{"formula": "B2 YRh", "measured": "volume = 19.77 Å³/atom (diffraction)", "xc": "r²SCAN", "average volume per atom [A^3/atom]": 20.0}
{"formula": "fluorite-type Al2Cu", "sg": "Fm-3m, No. 225", "measured": "Al2Cu (I4/mcm): volume = 14.96 Å³/atom (diffraction)", "xc": "GGA-PBEsol", "average volume per atom [A^3/atom]": 15.7}
{"formula": "GeSi3C6", "sg": "Cm, No. 8", "case": "under 10 GPa", "xc": "GFN1-xTB (tight binding)", "remark": "doubtful: it relaxed to a cell whose proportions differ from the given one's by over 8%", "average volume per atom [A^3/atom]": 10.0}
{"formula": "Si4GeSn3", "sg": "P2, No. 3", "xc": "AM05", "average volume per atom [A^3/atom]": 25.5}
{"formula": "In3Ga", "sg": "Pm-3m", "xc": "r²SCAN", "average volume per atom [A^3/atom]": 24.1}
{"formula": "Pb2Sn3HgTe6", "sg": "Cm", "xc": "GGA-PBEsol", "average volume per atom [A^3/atom]": 31.2}
{"formula": "Si2CSn", "sg": "Fmm2, No. 42", "case": "under biaxial strain of -1.5% in the (010) plane", "xc": "GGA-PBEsol", "average volume per atom [A^3/atom]": 18.2}
{"formula": "Zr2IrCo3", "sg": "R-3m", "xc": "PET-OMat-S (machine-learned potential)", "average volume per atom [A^3/atom]": 14.6}
{"formula": "MgYAg2Si2", "sg": "P-3m1", "xc": "GGA-PBEsol", "average volume per atom [A^3/atom]": 18.2}
{"formula": "HfW2TiO8", "sg": "Imm2, No. 44", "xc": "GGA-PBEsol", "average volume per atom [A^3/atom]": 11.3}
{"formula": "Cs2LiTlCl6", "sg": "Fm-3m, No. 225", "case": "under biaxial strain of +1% in the (001) plane", "xc": "GGA-PBEsol", "average volume per atom [A^3/atom]": 27.8}
{"formula": "SnGe5C2", "sg": "Cmm2", "xc": "HSE", "average volume per atom [A^3/atom]": 18.0}
{"formula": "NaCaClBr2", "sg": "Cmcm, No. 63", "xc": "r²SCAN", "average volume per atom [A^3/atom]": 27.8}
{"formula": "YZrCu2Sn2", "sg": "P-6m2, No. 187", "xc": "DFT-LDA", "average volume per atom [A^3/atom]": 19.2}
{"formula": "PdGe", "sg": "R-3m", "measured": "PdGe (Pnma): volume = 15.75 Å³/atom (diffraction)", "xc": "r²SCAN", "average volume per atom [A^3/atom]": 17.5}
{"formula": "Y2Ni2Ga", "sg": "Immm, No. 71", "xc": "PBEsol+U", "average volume per atom [A^3/atom]": 17.9}